| Crystal | Space group | System | Functional | Remark | Result | experimental value |
|---|---|---|---|---|---|---|
| RhAuCu4 | Pmmm | -1.5% biaxial strain in the (001) plane | DFT (PBEsol) | - | mean density of states in a window of roughly ±0.2 eV centred on EF 0.712 states/eV per atom; energy relative to the unstrained structure 3.184 meV/atom; avg. in-plane stress (+ = tension) -2.518 GPa | - |
| orthorhombic iron tetraboride | - | +3% biaxial strain in the (001) plane | M11-L | - | mean density of states in a window of roughly ±0.2 eV centred on EF 0.362 states/eV per atom | - |
| Sc4IrNi2Zn | R-3m | -1.5% uniaxial strain along [1-100] | r2SCAN meta-GGA | - | mean density of states in a window of roughly ±0.2 eV centred on EF 0.574 states/eV per atom; energy relative to the unstrained structure 1.777 meV/atom; stress along the uniaxial loading direction (positive for tension) -2.177 GPa | - |
| Mg4Ag3Ge | R-3m | - | rMS-RPBEl | - | mean density of states in a window of roughly ±0.2 eV centred on EF 0.291 states/eV per atom | - |
| fluorite-type PtSn₂ | - | +1.5% biaxial strain in the (111) plane, other dimensions held | optB88-vdW | - | mean density of states in a window of roughly ±0.2 eV centred on EF 0.394 states/eV per atom; average vF 8.731 10⁵ m/s; energy relative to the unstrained structure 6.280 meV/atom; avg. in-plane stress (+ = tension) 2.737 GPa | - |
| Sc2CoGaGe | C2/m | - | SG4 | - | mean density of states in a window of roughly ±0.2 eV centred on EF 0.681 states/eV per atom | - |
| hexagonal MnCo₃ | P6₃/mmc | -2% biaxial strain in the (0001) plane | DFT (PBEsol) | - | mean density of states in a window of roughly ±0.2 eV centred on EF 1.504 states/eV per atom; spin polarisation of the electronic states near the Fermi level 37.89 %; largest local magnetic moment (spin contribution) 0.537 μ_B; energy relative to the unstrained structure 15.83 meV/atom; avg. in-plane stress (+ = tension) -13.87 GPa | unstrained Co0.75Mn0.25 (alloy, Fm-3m): ordered moment = 0.6 μB (for Co, average moment) |
| cubic Mn₃Pt | Pm3̄n | spins up-up-down | TM | - | mean density of states in a window of roughly ±0.2 eV centred on EF 1.125 states/eV per atom; spin polarisation of the electronic states near the Fermi level 19.94 %; largest local magnetic moment (spin contribution) 2.639 μ_B | Mn3Pt (Cu3Au type, Pm-3m): ordered moment = 3 μB (for Mn, 77 K, atomically ordered) |
| V2Mn3Al | P4/mmm | - | LAK | doubtful | mean density of states in a window of roughly ±0.2 eV centred on EF 0.405 states/eV per atom; spin polarisation of the electronic states near the Fermi level 27.25 %; largest local magnetic moment (spin contribution) 3.293 μ_B | - |
| hexagonal ScAl₂Ga₆ | P6/mmm | - | r2SCAN meta-GGA | - | mean density of states in a window of roughly ±0.2 eV centred on EF 0.399 states/eV per atom | - |
| tetragonal KNi₂S₂ | I4/mmm | - | vdW-DF-cx | - | mean density of states in a window of roughly ±0.2 eV centred on EF 1.157 states/eV per atom | - |
| AsTe | Fm-3m | -1% uniaxial strain along [001] | HISS+SOC | - | mean density of states in a window of roughly ±0.2 eV centred on EF 0.442 states/eV per atom; average vF 16.46 10⁵ m/s; energy relative to the unstrained structure 1.108 meV/atom; stress along the uniaxial loading direction (positive for tension) -1.518 GPa | - |
| hexagonal InPbSb | P6₃mc | - | r²SCAN+rVV10 | - | mean density of states in a window of roughly ±0.2 eV centred on EF 0.354 states/eV per atom | - |
| tetragonal MnInAl₂ | I4/mmm | - | DFT-LDA | - | mean density of states in a window of roughly ±0.2 eV centred on EF 0.501 states/eV per atom; average vF 2.926 10⁵ m/s; spin polarisation of the electronic states near the Fermi level 2.62 %; G_Hill 46.34 GPa; Young's modulus (Voigt–Reuss–Hill average) 122.2 GPa; elastic tensor component C11 170.4 GPa | - |
| Nb4Mo3Ru2 | P-3m1 | - | vdW-DF-cx | - | mean density of states in a window of roughly ±0.2 eV centred on EF 0.663 states/eV per atom | - |
| hexagonal Sc₃CoIn | P6₃/mmc | - | vdW-DF-cx | - | mean density of states in a window of roughly ±0.2 eV centred on EF 0.979 states/eV per atom | - |
| orthorhombic In₃S | Imm2 | - | DFT-LDA | doubtful: it relaxed to a cell whose proportions differ from the given one's by over 8% | mean density of states in a window of roughly ±0.2 eV centred on EF 0.313 states/eV per atom; average vF 8.503 10⁵ m/s | - |
| orthorhombic WRu₃ | Imm2 | -4.5% uniaxial strain along [001], other dimensions held | r2SCAN meta-GGA | - | mean density of states in a window of roughly ±0.2 eV centred on EF 0.740 states/eV per atom; average vF 5.186 10⁵ m/s; energy relative to the unstrained structure 56.65 meV/atom; stress along the uniaxial loading direction (positive for tension) -29.83 GPa | - |
| ZnNi5 | Cmmm | - | optB86b-vdW | - | mean density of states in a window of roughly ±0.2 eV centred on EF 1.239 states/eV per atom; spin polarisation of the electronic states near the Fermi level -57.33 %; largest local magnetic moment (spin contribution) 0.418 μ_B | - |
| AsSb5 | Cm | -2.4% biaxial strain in the (001) plane | r²SCAN+D3(BJ) | - | mean density of states in a window of roughly ±0.2 eV centred on EF 0.078 states/eV per atom; energy relative to the unstrained structure 5.656 meV/atom; avg. in-plane stress (+ = tension) -1.205 GPa | - |
| tetragonal GdNi₂P₂ | I4/mmm | +0.8% uniaxial strain along [100] | DFT (PBEsol) | - | mean density of states in a window of roughly ±0.2 eV centred on EF 0.342 states/eV per atom; spin polarisation of the electronic states near the Fermi level -2.64 %; largest local magnetic moment (spin contribution) 6.750 μ_B; energy relative to the unstrained structure 0.614 meV/atom; stress along the uniaxial loading direction (positive for tension) 1.859 GPa | - |
| trigonal In₃AlN₃P | P3m1 | - | r2SCAN meta-GGA | - | mean density of states in a window of roughly ±0.2 eV centred on EF 0.075 states/eV per atom | - |
| tetragonal Ag₅Al₄ | I4/mmm | - | r2SCAN meta-GGA | - | mean density of states in a window of roughly ±0.2 eV centred on EF 0.334 states/eV per atom; relative energy vs. the P1̄ polymorph 33.74 meV/atom | - |
| orthorhombic TaNbV₂Cr₂ | Imm2 | - | WC | - | mean density of states in a window of roughly ±0.2 eV centred on EF 0.487 states/eV per atom | - |
| monoclinic In₄AlN₂As₃ | Cm | - | r2SCAN meta-GGA | - | mean density of states in a window of roughly ±0.2 eV centred on EF 0.093 states/eV per atom | - |
| orthorhombic Zr₂WGe₆ | C222 | - | BLYP | - | mean density of states in a window of roughly ±0.2 eV centred on EF 0.350 states/eV per atom | - |
| quaternary Heusler CrFeCoGe | F-43m | -1.6% biaxial strain in the (001) plane | DFT (PBEsol) | - | mean density of states in a window of roughly ±0.2 eV centred on EF 0.748 states/eV per atom; average vF 1.316 10⁵ m/s; spin polarisation of the electronic states near the Fermi level 97.97 %; largest local magnetic moment (spin contribution) 1.686 μ_B; MCA energy (positive for easy-axis anisotropy) 0.026 meV/atom; magnetocrystalline anisotropy energy per unit volume (positive values favor an easy axis) 0.370 MJ/m³ | - |
| RbKHgSb | P-6m2 | - | HSE06 hybrid DFT | - | mean density of states in a window of roughly ±0.2 eV centred on EF 0.391 states/eV per atom | - |
| Y2Au2In | P4/mbm | - | r2SCAN meta-GGA | - | mean density of states in a window of roughly ±0.2 eV centred on EF 0.633 states/eV per atom | - |
| Hf2MoAs6 | C222 | - | DFT (PBEsol) | doubtful | mean density of states in a window of roughly ±0.2 eV centred on EF 0.529 states/eV per atom | - |
| hexagonal GdPd₂Ga₃ | P6/mmm | on the lattice of GdPd2Al3 | rVV10+U | - | mean density of states in a window of roughly ±0.2 eV centred on EF 0.385 states/eV per atom; spin polarisation of the electronic states near the Fermi level -5.40 %; largest local magnetic moment (spin contribution) 6.913 μ_B | - |
| ReSeTe | - | two-dimensional structure | r2SCAN meta-GGA | - | mean density of states in a window of roughly ±0.2 eV centred on EF 0.668 states/eV per atom | - |